First-principles data

Formula; Symmetry; Case; Theory; Remark; Result; experiment
ZB indium phosphide; -; +2% isotropic strain within the (111) plane; PBEsol; -; mean atomic volume 26.1 Å^3/atom; unstrained InP (F-43m): volume = 25.41 Å³/atom (diffraction)
T2-MgAl₂C₂; P3̄m1, #164; -0.8% isotropic strain within the (112̄0) plane; SCAN; -; computed band gap 2.02 eV; -
tetragonal Cu₂IBr; P4̄m2, #115; -; PBEsol; -; bulk modulus K 51 GPa; -
cubic Ga₄Sb₃P; P4̄3m, #215; -; PBEsol; -; bulk modulus K 58 GPa; -
hexagonal Ir₃Rh; P6̄m2, #187; -; PBEsol; doubtful; Fermi-surface average of v_F 4.682 10⁵ m/s; -
gray tin (tin); -; -; AM05; -; mean atomic volume 35.3 Å^3/atom; volume = 34.19 Å³/atom (diffraction)
cubic Ga₃BP₄; P4̄3m, #215; -; r2SCAN+D3(BJ); -; mean atomic volume 17.9 Å^3/atom; -
pyrite iron disulfide; Pa3̄, #205; under an applied pressure of 10 GPa; PBEsol; -; mean atomic volume 12.0 Å^3/atom; FeS2 (Pa-3) at ambient pressure: volume = 13.24 Å³/atom (diffraction)